{"compound": "monoclinic HgAsP", "space_group": "#5", "method": "r2SCAN+rVV10", "vibrational entropy (50 K) [J/(mol K)]": 29.7, "vibrational entropy (100 K) [J/(mol K)]": 58.8, "vibrational entropy (200 K) [J/(mol K)]": 99.6, "vibrational entropy (298 K) [J/(mol K)]": 126.6, "vibrational entropy (600 K) [J/(mol K)]": 177.0, "vibrational entropy (1000 K) [J/(mol K)]": 214.8}
{"compound": "trigonal RbGeIO₆", "space_group": "#149", "method": "DFT-r2SCAN", "rms displacement along one axis at 298 K (Rb) [Å]": 0.131, "rms displacement along one axis at 298 K (Ge) [Å]": 0.078, "rms displacement along one axis at 298 K (I) [Å]": 0.073, "rms displacement along one axis at 298 K (O) [Å]": 0.092}
{"compound": "orthorhombic yttrium iron iridium boride Y₂Fe₂Ir₃B₄", "space_group": "#69", "method": "r2SCAN + spin-orbit coupling", "orbital moments (spins along c, B) [μB]": -0.001, "orbital moments (spins along b, Fe) [μB]": 0.019, "orbital moments (spins along b, B) [μB]": -0.007}
{"compound": "Ag2ZnSiO4", "space_group": "I-4", "system": "neutral Si vacancy, Si-rich", "method": "DFT-r2SCAN", "remark": "ends as Ag on Si's site, 4.1 Å from a vacancy of Ag", "formation energy [eV]": 11.98}
{"compound": "orthorhombic Na-Au-Bi compound Na₂AuBi", "space_group": "#63", "system": "197Au Mössbauer spectrum", "method": "r2SCAN+rVV10", "quadrupole splitting (Au) [mm/s]": -3.88, "field gradient Vzz (Au) [×10²¹ V/m²]": -33.8, "field gradient's asymmetry (Au)": 0.72}
{"compound": "PtAgAu6", "space_group": "P4/mmm", "method": "DFT-r2SCAN", "field gradient Vzz (Pt) [×10²¹ V/m²]": 1.39, "field gradient's asymmetry (Pt)": 0.00}
{"compound": "Li2MnVSe4", "space_group": "P2/m", "method": "DFT-r2SCAN", "mean Bader basin volume (Li) [Å³]": 3.8, "mean Bader basin volume (Mn) [Å³]": 11.1, "mean Bader basin volume (V) [Å³]": 10.7, "mean Bader basin volume (Se) [Å³]": 30.3}
{"compound": "monoclinic Cr-Mn-Ga compound Cr₄MnGa", "space_group": "#12", "method": "r2SCAN + spin-orbit coupling", "magnetic anisotropy constant [MJ/m³]": 0.11, "magnetic anisotropy energy [meV per magnetic atom]": 0.011}
{"compound": "tetragonal LaOBr", "space_group": "#129", "system": "r²SCAN-relaxed geometry", "observed": "band gap = 5.35 eV (powder, diffuse reflectance)", "method": "G0W0 from r2SCAN", "calculated least direct gap [eV]": 6.20}
{"compound": "monoclinic perovskite LaVO₃", "method": "r2SCAN+U", "net magnetic moment [μB/atom]": 0.00}
{"compound": "Y7Ir3", "space_group": "P63mc", "system": "193Ir Mössbauer spectrum", "method": "DFT-r2SCAN", "quadrupole splitting (Ir) [mm/s]": 3.32, "field gradient Vzz (Ir) [×10²¹ V/m²]": 20.3, "field gradient's asymmetry (Ir)": 0.60}
{"compound": "trigonal rubidium potassium mercury arsenide RbKHg₂As₂", "space_group": "#164", "method": "r2SCAN+rVV10", "field gradient Vzz (Hg) [×10²¹ V/m²]": 49.2, "field gradient's asymmetry (Hg)": 0.00, "quadrupole coupling size (Hg) [MHz]": 460, "highest NQR line (Hg) [MHz]": 230}